## 2H-SnS2 in P-3m1, no. 164, two-dimensional structure, N = 2 layers
PBE+D3(BJ) results
calculated bandgap energy: 1.51 eV
experiment: SnS2 (P-3m1): band gap = 2.27 eV (monolayer)

## NbBi in I41md, no. 109
PBEsol results
calculated bandgap energy: 0.00 eV

## CdO in P42/mnm
PBE+D3 results
calculated bandgap energy: 0.00 eV
experiment: CdO (Fm-3m): optical gap = 2.3 eV (undoped)

## Y4Ti3SnO14 in R-3m
PBE results
calculated bandgap energy: 3.02 eV

## ScGaN2(11-20) in P3m1, no. 156, 5.0 Å thick film
PBE results
calculated bandgap energy: 1.60 eV

## rhombohedral BN, two-dimensional structure, N = 2 layers
r2SCAN+rVV10 results
calculated bandgap energy: 5.04 eV
experiment: BN (R3m): optical gap = 6.15 eV (film, 1 layer, 4 K, deep-UV reflectance contrast)

## RuNi(10-10) in R-3m, no. 166, 3.8 Å thick film
PBE results
calculated bandgap energy: 0.00 eV

## Cs2NF in Imm2, no. 44
r²SCAN results
calculated bandgap energy: 0.00 eV

## La2Hf2O7 pyrochlore
PBE results
calculated bandgap energy: 4.20 eV
experiment: La2Hf2O7 (Fd-3m): band gap = 5.6 eV (film, photoconductivity)

## SrSnS3 in Pnma, (010) surface, 7.7 Å film
HSE06@PBE results
calculated bandgap energy: 1.92 eV

## SrZrO2 in R3m, (11-20) surface, 5.4 Å film
PBEsol results
remark: doubtful: the gap is so narrow that the bands may be crossed or inverted
calculated bandgap energy: 0.04 eV

## Li2AgSb(100) in Cmcm, no. 63, 12.1 Å thick film
HSE06@PBE results
calculated bandgap energy: 0.73 eV

## antifluorite Mg2Si
PBE+D3(BJ) results
calculated bandgap energy: 0.16 eV
experiment: band gap = 0.78 eV (0 K)

## gamma-InSe in R3m, sheet, 2 layers
HSE06@PBE results
calculated bandgap energy: 1.62 eV
experiment: InSe (R3m): band gap = 1.62 eV (nanostructure, 4 layers, 300 K, Photoluminescence)

## PbSi2C3(100) in Imm2, no. 44, 9.8 Å thick film
HSE06 results
calculated bandgap energy: 0.96 eV

## NaLiSeS in P3m1, no. 156
PBE0 results
calculated bandgap energy: 2.36 eV

## ZnCdSn2O6 in Cm, no. 8
SCAN results
calculated bandgap energy: 1.41 eV

## CdTe(110), 11.7 Å thick film
HSE06@PBE results
calculated bandgap energy: 1.90 eV
experiment: bulk CdTe (zincblende, F-43m): band gap = 1.56 eV (300 K)

## WS2 in P63/mmc, no. 194, two-dimensional structure, N = 3 layers
HSE06 results
calculated bandgap energy: 1.72 eV
experiment: WS2 (single layer 1H, P63/mmc): band gap = 2.4 eV (monolayer, film)

## CaMg2CdN2I2 in Cmm2, no. 35
PBEsol results
calculated bandgap energy: 1.06 eV

## Ru3Ga(0001) in P63/mmc, no. 194, 8.6 Å thick film
optB88-vdW results
calculated bandgap energy: 0.00 eV

## GaAlNAs(11-20) in P3m1, no. 156, 10.6 Å thick film
r²SCAN results
calculated bandgap energy: 0.64 eV

## Li3AgH4F8 in R-3m, no. 166
HSE06@PBE results
calculated bandgap energy: 5.26 eV

## W3Mo(010) in Cmmm, no. 65, 8.9 Å thick film
PBE results
calculated bandgap energy: 0.00 eV